Computed values

LDA predicts that LiHgH₂ (space group #123) (10 GPa) has a mean density of states in a window of roughly ±0.2 eV centred on EF of 0.123 states/eV per atom.
PBEsol gives MnCoIn (space group #216) a calculated band gap of 0.00 eV.
HSE06@PBE gives a nanosheet of Hf₂S₃Se a valence band maximum below the vacuum level of 6.41 eV.
r2SCAN gives Hf3Nb5C2N6 (space group Amm2) (-1% biaxial strain in the (001) plane) a lattice constant a of 4.380 Å, a unit-cell parameter b of 6.353 Å, a c of 12.77 Å, a crystallographic density Dx of 10.36 g/cm³, a mean nearest-neighbour (NN) spacing of 2.191 Å and a shortest N–neighbor distance in the first coordination shell of 2.190 Å.
PBE gives Cd₂SnSe₂Te (space group #139) a formation energy from the elements of -0.38 eV atom⁻¹.
In experiments on unstrained ThGeO4 (zircon (β), I41/amd), the density is 7.08 g/cm³ (directly measured density). In experiments on unstrained ThGeO4 (zircon, I41/amd), a = 7.238, c = 6.52 Å. r2SCAN gives zircon-type thorium orthogermanate (uniaxially strained by -1% along [100]) a c of 6.577 Å, a crystallographic density Dx of 7.132 g/cm³, a mean nearest-neighbour (NN) spacing of 1.852 Å, a shortest O–neighbor distance in the first coordination shell of 1.755 Å, a d_max from O to its first coordination shell of 1.755 Å and a ⟨ε⊥⟩ of 0.206 %.
LDA (VWN) predicts that hafnium(IV) telluride (space group #164) has a mean density of states in a window of roughly ±0.2 eV centred on EF of 0.312 states/eV per atom and an average Fermi velocity of 5.248 10⁵ m/s.
AM05 predicts that TiNbCl₆ (space group #225) (2 GPa) has a cell volume per atom of 26.6 Å³/atom.
rev-vdW-DF2 gives SnPb₂CGe₂ (space group #156) a formation energy from the elements of 0.71 eV atom⁻¹.
PBE+D3(BJ) gives a nanosheet of InGaSe₂ (remark: doubtful) a conduction band minimum below the vacuum level of 4.36 eV.
MACE-MPA-0 (machine-learned potential) predicts that LuLaTa₂O₈ (space group #3) has a formation energy from the elements of -3.43 eV atom⁻¹.
In the lab, unstrained Zn2NCl (Pna21) shows a band gap of 3.21 eV. PBE+D3(BJ) gives Zn2NCl (space group R3m) (+2% biaxial strain in the (0001) plane) (remark: doubtful: the gap is so narrow that the bands may be crossed or inverted) a calculated direct gap Eg,dir of 0.071 eV.